Computed values

Task: estimate the r²SCAN result for InGaSTe2 in Cc.
Answer: volume 31.9 Å³/atom

Task: estimate the HSE result for LiC2S2 in C2/m.
Answer: volume 19.1 Å³/atom

Task: estimate the LMBJ result for ScSeF in C2/m ((001) plane strained biaxially by +2.25%, remaining dimensions unchanged).
Answer: calculated band gap 2.53 eV

Task: estimate the GGA-PBEsol result for Ca2MgSbAs in Cmc2_1 (remark: without LO-TO splitting).
Answer: highest zone-center phonon 293 cm-1

Q: What does revM06 give for chalcopyrite copper indium telluride ((110) in-plane biaxial strain of -1%)?
A: The calculated band gap is 2.51 eV.
When unstrained CuInTe2 (I-42d) is measured, the band gap is 0.95 eV.

Q: What does HSE06+BSE give for YVO4 in I41/amd?
A: The binding energy of the lowest direct exciton is 1.082 eV, the energy of the lowest bright exciton is 3.894 eV and the refractive index at 589 nm with excitons is 2.122.
Measurements on YVO4 (I41/amd) find a refractive index of 2.1 (tetragonal, single crystal, average index).

Q: What does LDA+SOC give for TaRhSn in F-43m ((001) in-plane biaxial strain of +1.5%)?
A: The calculated smallest direct gap is 0.914 eV.

Q: What does GGA-PBEsol give for BaCu2Te2 in P-3m1?
A: The formation energy is -0.66 eV/atom.

Task: estimate the MACE-MPA-0 (machine-learned potential) result for YAgAu2 in I4/mmm.
Answer: volume 20.8 Å³/atom

Q: What does HSE give for V3PtN in Pm-3m?
A: The bulk modulus is 287 GPa.

Q: What does HSEsol give for La2O2Se (lanthanum oxyselenide) in P-3m1 (at p = 1 GPa)?
A: The calculated band gap is 3.27 eV.

Q: What does r2SCAN+D3(BJ)-ATM give for YIrRh2C in P4/mmm?
A: The volume is 14.4 Å³/atom.